Compound & Symmetry & Case & Method & Remark & Result & lab value \\
\hline
triclinic Cl$_{3}$N$_{3}$Ti & P$\bar{1}$ & $\mathrm{O_{Cl}}$ (site 3 of 3), 16.7% O-doped & r²SCAN+D3(BJ)-ATM & - & calculated largest energy gap near the Fermi level 1.948 eV; calculated E$_{LUMO}$ − E$_{HOMO}$ 0.296 eV & - \\
V2O5 & Fdd2 & neutral O vacancy (site 2 of 3), 28-atom cell & PBEsol & - & calculated largest energy gap near the Fermi level 1.892 eV; calculated E$_{LUMO}$ − E$_{HOMO}$ 0.886 eV & undoped V2O5 (Pmmn): band gap = 2.1 eV \\
monoclinic H$_{6}$NC$_{2}$OCl & P2$_{1}$/m & $\mathrm{Si_{N}}$, 1-in-4 replacement & HSE06+D3(BJ) & doubtful & calculated largest energy gap near the Fermi level 2.505 eV & - \\
Zr2TiS6 & P-3m1 & neutral Zr vacancy, 36-atom cell & B3PW91 & - & calculated largest energy gap near the Fermi level 0.379 eV; calculated E$_{LUMO}$ − E$_{HOMO}$ 0.000 eV & - \\
ThCr2Si2-type BaCu$_{2}$S$_{2}$ & - & $\mathrm{Sr_{Ba}}$, 1-in-5 replacement & LDA & doubtful & calculated largest energy gap near the Fermi level 0.534 eV & undoped BaCu2S2 (α, Pnma): band gap = 2.3 eV \\
tetragonal K$_{2}$Na$_{2}$SeTe & P4mm & $\mathrm{Ag_{Na}}$, 1-in-8 replacement & DD-RSH-CAM+SOC & - & calculated largest energy gap near the Fermi level 3.192 eV; calculated E$_{LUMO}$ − E$_{HOMO}$ 3.192 eV & - \\
trigonal SeTeZn$_{2}$ & P3m1 & $\mathrm{Br_{Te}}$ (site 4 of 4), 1-in-12 replacement & HSE06 & - & calculated largest energy gap near the Fermi level 1.517 eV; calculated E$_{LUMO}$ − E$_{HOMO}$ 0.000 eV & undoped ZnSe0.5Te0.5 (alloy, F-43m): band gap = 2.12 eV \\
monoclinic Al$_{2}$Cd$_{16}$Mg$_{3}$Te$_{21}$ & Cm & well-separated dopants & HSE06 & - & calculated largest energy gap near the Fermi level 1.172 eV; calculated E$_{LUMO}$ − E$_{HOMO}$ 0.000 eV & - \\
LiCl & P63/mmc & neutral Cl vacancy, 48-atom cell & DD-r²SCANH & - & calculated largest energy gap near the Fermi level 5.012 eV; calculated E$_{LUMO}$ − E$_{HOMO}$ 2.707 eV; total spin magnetic moment of the cell 1 Bohr magnetons; maximum spin magnetic moment on a single atom 0.007 Bohr magnetons & undoped LiCl (phase not stated): band gap = 9.4 eV (minimum gap) \\
LiCu2TaSe4 & P-42m & Cl substituting for Se, 1 in 16 & HSE06 & - & calculated largest energy gap near the Fermi level 1.320 eV; calculated E$_{LUMO}$ − E$_{HOMO}$ 0.951 eV; total spin magnetic moment of the cell 1 Bohr magnetons; maximum spin magnetic moment on a single atom 0.562 Bohr magnetons & - \\
Ga3AlBAs5 & Imm2 & Be substituting for Al, 1 in 5 & HSE06 & doubtful: the k-mesh, or the interpolation on it, may be too coarse & calculated largest energy gap near the Fermi level 1.221 eV & - \\
monoclinic BrCClN$_{2}$Sr$_{2}$ & Cm & $\mathrm{Ga_{C}}$, 25% Ga-doped & HSE06 & - & calculated largest energy gap near the Fermi level 2.949 eV; calculated E$_{LUMO}$ − E$_{HOMO}$ 1.692 eV; total spin magnetic moment of the cell 1 Bohr magnetons; maximum spin magnetic moment on a single atom 0.609 Bohr magnetons & - \\
orthorhombic BiGaO$_{3}$ & Pcca & - & HSE06 & - & calculated largest energy gap near the Fermi level 3.148 eV; calculated E$_{LUMO}$ − E$_{HOMO}$ 3.148 eV & - \\
monoclinic Ag$_{3}$As$_{2}$NO$_{7}$Sc & Cm & well-separated dopants & r²SCAN+rVV10 & - & calculated largest energy gap near the Fermi level 0.337 eV; calculated E$_{LUMO}$ − E$_{HOMO}$ 0.337 eV & - \\
Rb2PdSSe & Cmc21 & neutral H interstitial, 30-atom cell & HSE06 & doubtful: a hybrid seldom loses a moment, so this one has probably kept a false state from its start & calculated largest energy gap near the Fermi level 1.624 eV; calculated E$_{LUMO}$ − E$_{HOMO}$ 0.000 eV; total spin magnetic moment of the cell 0.000 Bohr magnetons; maximum spin magnetic moment on a single atom 0.000 Bohr magnetons & - \\
tetragonal FHSr & P4/nmm & $\mathrm{O_{F}}$, 1-in-8 replacement & HSE06 & - & calculated largest energy gap near the Fermi level 3.106 eV; calculated E$_{LUMO}$ − E$_{HOMO}$ 0.649 eV; total spin magnetic moment of the cell 1 Bohr magnetons; maximum spin magnetic moment on a single atom 0.244 Bohr magnetons & - \\
wolframite-type NbO$_{4}$Sc & P2/c & $\mathrm{Au_{Sc}}$, 1-in-4 replacement & LDA & doubtful: the moment doesn't fit the electron count, so bands are partly filled on this k-mesh & calculated largest energy gap near the Fermi level 1.735 eV; calculated E$_{LUMO}$ − E$_{HOMO}$ 0.000 eV & undoped NbO4Sc (monoclinic wolframite-type, P2/c): band gap = 4.8 eV (powder, UV-vis diffuse reflectance) \\
triclinic AlCu$_{2}$InSSe$_{3}$ & P1 & - & r²SCAN+rVV10 & - & calculated largest energy gap near the Fermi level 0.774 eV; calculated E$_{LUMO}$ − E$_{HOMO}$ 0.774 eV & - \\
Rb2KMnF6 & I4/m & O substituting for F (4-fold site), 1 in 18 & r²SCAN+rVV10 & - & calculated largest energy gap near the Fermi level 1.126 eV; calculated E$_{LUMO}$ − E$_{HOMO}$ 1.126 eV & - \\
rhombohedral AlB$_{2}$LuO$_{6}$ & R$\bar{3}$ & $\mathrm{Zn_{Al}}$, 1-in-4 replacement & HSE06 & - & calculated largest energy gap near the Fermi level 6.810 eV; calculated E$_{LUMO}$ − E$_{HOMO}$ 0.000 eV; total spin magnetic moment of the cell 1 Bohr magnetons; maximum spin magnetic moment on a single atom 0.093 Bohr magnetons & - \\
MgTa2O6 & P42/mnm & Au substituting for Mg, 1 in 4 & HSE06 & doubtful: a hybrid seldom loses a moment, so this one has probably kept a false state from its start & calculated largest energy gap near the Fermi level 1.534 eV; calculated E$_{LUMO}$ − E$_{HOMO}$ 0.000 eV; total spin magnetic moment of the cell 0.000 Bohr magnetons; maximum spin magnetic moment on a single atom 0.000 Bohr magnetons & undoped MgTa2O6 (P42/mnm): band gap = 4.28 eV (absorption edge in optical transmission) \\
monoclinic As$_{7}$Ga$_{8}$P & Cm & $\mathrm{Zn_{Ga}}$ (site 2 of 8), 1-in-16 replacement & HSE06 & - & calculated largest energy gap near the Fermi level 1.272 eV; calculated E$_{LUMO}$ − E$_{HOMO}$ 0.000 eV & - \\
zircon (O$_{4}$SiZr) & - & vanadium substitutional on silicon, 1-in-8 replacement & PBEsol & - & calculated largest energy gap near the Fermi level 3.035 eV; calculated E$_{LUMO}$ − E$_{HOMO}$ 0.000 eV & undoped O4SiZr (body-centred tetragonal, I41/amd): band gap = 6.5 eV (approximate experimental value) \\
orthorhombic BiCu$_{2}$K$_{4}$Sb & Amm2 & $\mathrm{Si_{Sb}}$, 1-in-4 replacement & DD-RSH-CAM & doubtful & calculated largest energy gap near the Fermi level 0.764 eV; calculated E$_{LUMO}$ − E$_{HOMO}$ 0.764 eV & - \\